DFT results

## Ni (Fm-3m), +1.6% uniaxial strain along [001], other dimensions held
GGA-PBE results
density of states within about 0.2 eV of the Fermi level: 1.575 states/eV per atom
mean Fermi velocity: 2.971 10⁵ m/s
spin polarisation near the Fermi level: -78.52 %
largest spin moment on one atom: 0.644 μB
observed: unstrained Ni (Fm-3m): ordered moment = 0.62 μB (for Ni, neutron scattering)

## V2O2Se (I41md), at 3 GPa
GGA-PBEsol results
density of states within about 0.2 eV of the Fermi level: 0.832 states/eV per atom
spin polarisation near the Fermi level: 10.50 %
largest spin moment on one atom: 0.670 μB

## Al6Cu3Pt (Pm)
DFT-LDA results
density of states within about 0.2 eV of the Fermi level: 0.267 states/eV per atom

## Fe3Sn (P63/mmc)
revTPSS results
density of states within about 0.2 eV of the Fermi level: 0.586 states/eV per atom
spin polarisation near the Fermi level: -5.24 %
largest spin moment on one atom: 2.303 μB
observed: ordered moment = 2.27 μB (single crystal, for Fe, 2 K, SQUID saturation magnetisation per Fe)

## TaVC2 (P-6m2), -1% uniaxial strain along [0001]
DFT-LDA results
density of states within about 0.2 eV of the Fermi level: 0.418 states/eV per atom
energy relative to the unstrained cell: 1.068 meV/atom
uniaxial stress, positive in tension: -3.818 GPa

## IrNiCu4Ga4 (P4mm)
GGA-PBE results
remark: doubtful: the k-mesh, or the interpolation on it, may be too coarse
density of states within about 0.2 eV of the Fermi level: 0.417 states/eV per atom

## AlPtMo3Nb3 (Pmm2), -3% uniaxial strain along [100]
rSCAN results
density of states within about 0.2 eV of the Fermi level: 1.073 states/eV per atom

## NbHfN2 (I41/amd), on the lattice of TiNbN2
DFT-LDA results
density of states within about 0.2 eV of the Fermi level: 0.385 states/eV per atom